First-principles data

When InGeAsS (P3m1) is calculated with r2SCAN+rVV10 and r2SCAN, the most intense Raman peak is 141 cm-1, the percentage contribution of the strongest mode to the total integrated Raman intensity is 46, the Raman efficiency dS/dΩ of the most intense line is 12000 ×10⁻⁹ per cm per sr, the total Raman efficiency S_tot is 25000 ×10⁻⁹ per cm per sr and the directionally averaged high-frequency permittivity is 9.13.

When the strontium tin sulfide Sr4SnS5 (I4) is calculated with r2SCAN and r2SCAN+rVV10, the n_o is 2.300 and the refractive index for light polarized along the c axis is 2.382.

When positive charge carriers (holes) in Ge2Ta2O7 (Cmc21) is calculated with HSE06 + SOC, the Seebeck coefficient (1e+18 cm⁻³ doping, 300 K) is 595 μV/K, the Seebeck coefficient (1e+19 cm⁻³ doping, 300 K) is 397 μV/K, the Seebeck coefficient (1e+20 cm⁻³ doping, 300 K) is 200 μV/K and the Seebeck coefficient (1e+21 cm⁻³ doping, 300 K) is 60 μV/K.

When Ba2TiSeS3 (Immm) is calculated with r2SCAN+rVV10 (remark: has imaginary modes), the largest imaginary phonon frequency is -110 cm-1.

When NiSi (Pnma) is measured, the plasma energy is 3.8 eV (Drude fit to optical constants). When B31 NiSi is calculated with r2SCAN, the plasma energy ħω_p is 5.4 eV, the Fermi velocity v_F (rms) is 0.74 ×10⁶ m/s, the logarithmic average phonon frequency ω_log is 24 meV, the Allen–Dynes root-mean-square phonon frequency ω_2 is 29 meV, the λ⟨ω²⟩ is 200 meV² and the phonon energy at which the cumulative electron-phonon coupling λ(ω) reaches half its total is 24 meV.

We ran r2SCAN+rVV10 and r2SCAN on the rubidium lead bromide RbPb2Br5 (I4/mcm) and found that its electron Fröhlich parameter α_e is 4.31, its electron-polaron binding energy E_b is 67 meV, its hole–LO-phonon Fröhlich coupling α_h is 6.74 and its mean LO phonon frequency ω_LO is 15 meV.

We ran r2SCAN and r2SCAN+rVV10 on Pb2Fe(CN)6 (P-3) and found that its frequency of the highest polar LO mode is 2112 cm-1.

We ran r2SCAN on Fe6GeSi (P4/mmm) and found that its Fe phonon band center is 212 cm-1, its Ge phonon band center is 174 cm-1 and its Si phonon band center is 264 cm-1.